At the GGA-PBE level, Mn<sub>3</sub>Fe<sub>3</sub>SnGe in P-6m2 (pressurized to 10 GPa) shows a calculated band gap E<sub>g</sub> of 0.00 eV.

In the lab, unstrained BaZrO3 (Pm-3m) shows a band gap of 4.93 eV (powder, diffuse reflectance). At the HSE06@PBE level, BaZrO3 in I4/mcm (-1.5% uniaxial strain along [001]) shows a calculated band gap E<sub>g</sub> of 5.04 eV.

In experiments on LaSO (Cmce), the optical gap is 2.56 eV (the onset of absorption within the sulphur pairs, at an unstated temperature, by diffuse reflectance, on a powder). According to GGA-PBE, LaSO in Cmce (+1.5% [100] uniaxial strain) has a calculated band gap E<sub>g</sub> of 1.33 eV.

According to GW (G₀W₀@PBE), ordered Mg<sub>0.75</sub>Zn<sub>0.25</sub>O in C2/m has a calculated band gap E<sub>g</sub> of 5.14 eV.

According to GGA-PBEsol, LuHf<sub>2</sub>Zr in Pmm2 has a calculated band gap E<sub>g</sub> of 0.00 eV.

Measurements on FeSi (P213) find a band gap of 0.06 eV (B20, approximate value). At the RPBE level, B20 FeSi shows a calculated band gap E<sub>g</sub> of 0.16 eV.

At the HSE06@PBE level, Cd<sub>3</sub>STe<sub>2</sub> in Cm (under biaxial strain of -1.2% in the (001) plane) shows a calculated band gap E<sub>g</sub> of 0.93 eV.

As measured, Pd0.5Co0.5 (alloy) at ambient pressure has a band gap of 0 eV (metallic, no gap). At the GGA-PBEsol level, CoPd in R-3m (pressurized to 6 GPa) shows a calculated band gap E<sub>g</sub> of 0.00 eV.

At the r²SCAN level, ordered CoCuAl<sub>0.5</sub>Ga<sub>0.5</sub>As in Pm (under biaxial strain of +2.4% in the (100) plane) shows a calculated band gap E<sub>g</sub> of 0.00 eV.

As measured, unstrained Ga0.5In0.5Sb (alloy, F-43m) has a band gap of 0.43 eV. According to RPBE, CuAu-ordered InGaSb2 in P-4m2 (+5.4% shear strain between [110] and [001]) has a calculated band gap E<sub>g</sub> of 0.00 eV.

According to vdW-DF-C09, Al<sub>5</sub>GaP<sub>6</sub> in P31m has a calculated band gap E<sub>g</sub> of 1.63 eV.

According to DFT-LDA, GaAl<sub>2</sub>P<sub>3</sub> in P3m1 (under biaxial strain of -2.4% in the (0001) plane) has a calculated band gap E<sub>g</sub> of 1.13 eV.

At the HSE06@PBE level, ordered Ge<sub>1.5</sub>Si<sub>1.5</sub>N<sub>4</sub> in Imm2 (under biaxial strain of +2.25% in the (100) plane) shows a calculated band gap E<sub>g</sub> of 3.34 eV.

At the rev-vdW-DF2 level, SnCd<sub>3</sub>Se<sub>2</sub>Te<sub>2</sub> in P4mm (under biaxial strain of +2% in the (001) plane) shows a calculated band gap E<sub>g</sub> of 0.00 eV.

Measurements on unstrained BP (adamantine, F-43m) find a band gap of 2.0 eV (300 K). At the GFN1-xTB (tight binding) level, zinc-blende BP in F-43m (+3% biaxial strain in the (001) plane) shows a calculated band gap E<sub>g</sub> of 1.61 eV.

At the HSE06@PBE level, MgLa2GeO6 in P4/mmm shows a calculated band gap E<sub>g</sub> of 4.71 eV.

According to HSE06@PBE, BaPbSn<sub>2</sub>O<sub>6</sub> in P4/mmm has a calculated band gap E<sub>g</sub> of 2.82 eV.

At the PBE0@PBE level, ordered Mg<sub>0.25</sub>Cd<sub>0.25</sub>Zn<sub>0.5</sub>O in Pm shows a calculated band gap E<sub>g</sub> of 3.05 eV.

At the AM05 level, LiAu<sub>6</sub>Cd in P4/mmm shows a calculated band gap E<sub>g</sub> of 0.00 eV.

According to PBE+D3, GeSi<sub>2</sub>N<sub>4</sub> in P2<sub>1</sub>/m (under biaxial strain of -1.2% in the (001) plane) has a calculated band gap E<sub>g</sub> of 3.68 eV.

When MgGeN2 (Pna21) is measured, the band gap is 4.28 eV (film, optical transmittance). According to PBEsol+D3, wurtzite-derived MgGeN<sub>2</sub> (under biaxial strain of -1.5% in the (001) plane) has a calculated band gap E<sub>g</sub> of 2.84 eV.

According to HSE06@PBE, Ga<sub>5</sub>AlN<sub>6</sub> in Cm has a calculated band gap E<sub>g</sub> of 3.28 eV.

According to GFN1-xTB (tight binding), GeSi<sub>5</sub>C<sub>6</sub> in P3m1 (+1.5% [11-20] uniaxial strain) has a calculated band gap E<sub>g</sub> of 2.19 eV.

At the SCAN level, Ba2ZnGeO5 in Pmm2 shows a calculated band gap E<sub>g</sub> of 0.00 eV.